{"compound": "Al2Ga", "space_group": "C2/c", "method": "GGA-PBEsol", "theoretical density [g/cm³]": 4.101}
{"compound": "AlMoW", "space_group": "I4mm", "method": "GGA-PBEsol", "bulk modulus [GPa]": 215}
{"compound": "CoFe2Pd", "space_group": "P4/mmm", "method": "GGA-PBE", "net spin moment [μ_B/atom]": 1.84}
{"compound": "MgO7Zn6", "space_group": "R3m", "system": "+1% (0001) biaxial strain", "method": "PBEsol+D3(BJ)", "harmonic mean of the directional hole effective masses [m0]": 0.572}
{"compound": "Sc2Sb2SeTe5", "space_group": "Cm", "method": "LDA", "enthalpy of formation [eV atom⁻¹]": -0.73}
{"compound": "O5Ta2", "space_group": "Pmm2", "system": "-1.2% [010] uniaxial strain", "method": "HSEsol", "computed VBM–CBM gap [eV]": 3.50, "expt.": "unstrained O5Ta2 (phase not stated): band gap 3.9 eV"}
{"compound": "zincblende NSc", "space_group": "F-43m", "method": "optB86b-vdW", "ν (Hill average)": 0.365, "longitudinal wave speed cL in a polycrystal [km s⁻¹]": 7.756, "transverse wave speed cT in a polycrystalline solid [km s⁻¹]": 3.577, "Debye temperature ΘD from the average sound velocity [K]": 492.8, "expt.": "NSc (Fm-3m): Debye temperature 721 K"}
{"compound": "CuAlS2", "space_group": "Amm2", "method": "rev-vdW-DF2", "enthalpy of formation [eV atom⁻¹]": -0.61}
{"compound": "AlBr4Cu", "space_group": "Cmmm", "method": "PBE+D3(BJ)", "enthalpy of formation [eV atom⁻¹]": -0.90}
{"compound": "Ge4TaTi", "space_group": "F222", "method": "revPBE", "cell volume per atom [Å³/atom]": 16.9}
{"compound": "SrSi2", "space_group": "P4132", "system": "+2.25% biaxial strain in the (001) plane", "method": "GGA-PBEsol", "remark": "without LO-TO splitting", "highest-frequency Γ mode without LO–TO splitting [1/cm]": 414}
{"compound": "ordered ZnTe0.75Se0.25", "space_group": "P-43m", "method": "r²SCAN", "electron effective mass [m0]": 0.12}
{"compound": "Zr2CN", "space_group": "P3m1", "method": "r2SCAN+rVV10", "remark": "doubtful: it includes the strain energy of another functional's geometry", "enthalpy of formation [eV atom⁻¹]": -1.62}
{"compound": "Ga2SbI", "space_group": "P3m1", "method": "r²SCAN", "remark": "doubtful: it includes the strain energy of another functional's geometry", "enthalpy of formation [eV atom⁻¹]": -0.10}
{"compound": "InSbSe3", "space_group": "R3m", "method": "PBEsol+D3", "electron effective mass [m0]": 0.24}
{"compound": "AsClFe", "space_group": "Pmn21", "method": "GGA-PBEsol", "theoretical density [g/cm³]": 5.862, "mean nearest-neighbor separation [angstrom]": 2.250, "cell parameter a [angstrom]": 3.389, "lattice parameter b [angstrom]": 5.721, "cell length c [angstrom]": 4.856, "average As-site bond length (3 nearest neighbors) [angstrom]": 2.251}
{"compound": "ordered Hf0.5Ti0.5Ge", "space_group": "Cmmm", "method": "GGA-PBEsol", "N(E) within ~0.2 eV of EF [states/eV per atom]": 0.480, "mean Fermi velocity ⟨vF⟩ [10⁵ m/s]": 3.831}
{"compound": "CLi4O6Si", "space_group": "C2", "method": "WC", "remark": "doubtful: it relaxed to a cell whose proportions differ from the given one's by over 8%", "cell volume per atom [Å³/atom]": 9.9}
{"compound": "α-Li2O", "system": "+1.2% (001) biaxial strain", "method": "rigid-ion Morse (force field)", "remark": "without LO-TO splitting", "highest-frequency Γ mode without LO–TO splitting [1/cm]": 547, "expt.": "unstrained Li2O (antifluorite, Fm-3m): highest zone-centre phonon 520 cm⁻¹ (powder, Raman spectroscopy)"}
{"compound": "zincblende SZn", "space_group": "F-43m", "system": "+1% (111) biaxial strain", "method": "GW (G0W0 from PBE)", "computed smallest direct gap [eV]": 3.250, "expt.": "unstrained SZn (β, zincblende, F-43m): band gap 3.84 eV"}
{"compound": "In2O3", "space_group": "Pbcn", "method": "RPBE", "remark": "doubtful: it includes the strain energy of another functional's geometry", "enthalpy of formation [eV atom⁻¹]": -1.34, "expt.": "In2O3 (Ia-3): formation enthalpy -930.9 kJ/mol, or -1.93 eV/atom (298 K)"}
{"compound": "ScNbSe4", "space_group": "P-6m2", "method": "LDA", "cell volume per atom [Å³/atom]": 21.5}
{"compound": "LuGa3O6", "space_group": "Cm", "method": "HSEsol", "computed VBM–CBM gap [eV]": 3.82}
{"compound": "Au2Ti", "space_group": "I4/mmm", "system": "+0.8% (001) biaxial strain", "method": "GGA-PBEsol", "cell volume per atom [Å³/atom]": 16.6, "expt.": "unstrained Au2Ti (I4/mmm): volume 16.74 Å³/atom (diffraction)"}
{"compound": "NiAuIn2", "space_group": "C2/m", "method": "PET-OMat-S (machine-learned potential)", "cell volume per atom [Å³/atom]": 20.4}
{"compound": "Cu6AlGa", "space_group": "Pmm2", "method": "PET-OMAD-S (machine-learned potential)", "enthalpy of formation [eV atom⁻¹]": -0.17}
{"compound": "Pb4SSeTe2", "space_group": "Pmm2", "system": "-1.6% biaxial strain in the (010) plane", "method": "GGA-PBEsol", "cell volume per atom [Å³/atom]": 29.2}
{"compound": "GeMg2O6Zr", "space_group": "R3", "method": "vdW-DF-cx", "remark": "doubtful", "harmonic mean of the directional hole effective masses [m0]": 1.737}
{"compound": "OPb", "system": "atomically thin sheet", "method": "GGA-PBE", "E_vac − E_VBM [eV]": 4.52}
{"compound": "MnO6SnTi2", "space_group": "R3", "system": "+0.5% (0001) biaxial strain", "method": "GGA-PBEsol", "harmonic mean of the directional hole effective masses [m0]": 2.411, "max. atomic spin moment ms [μB]": 4.331, "E_strain [meV/atom]": 0.451, "average in-plane stress (tensile positive) [GPa]": 1.457}
{"compound": "Ba2Cl2CoO6Se2", "space_group": "Pnnm", "method": "GGA-PBEsol", "longest Co bond length in the first coordination shell [angstrom]": 2.035}
{"compound": "trigonal Te", "system": "+1% [1-100] uniaxial strain", "method": "PBE+D3", "remark": "without LO-TO splitting", "highest-frequency Γ mode without LO–TO splitting [1/cm]": 138, "expt.": "unstrained Te (hexagonal (trigonal) tellurium, P3121): highest zone-centre phonon 141.1 cm⁻¹ (Raman)"}